Benchmark for C9H14ClNO4 (P-1)

Volume. Calculations give 8.78 Å³/atom with r²SCAN+rVV10. Measurements give 9.43 Å³/atom (293 K, diffraction).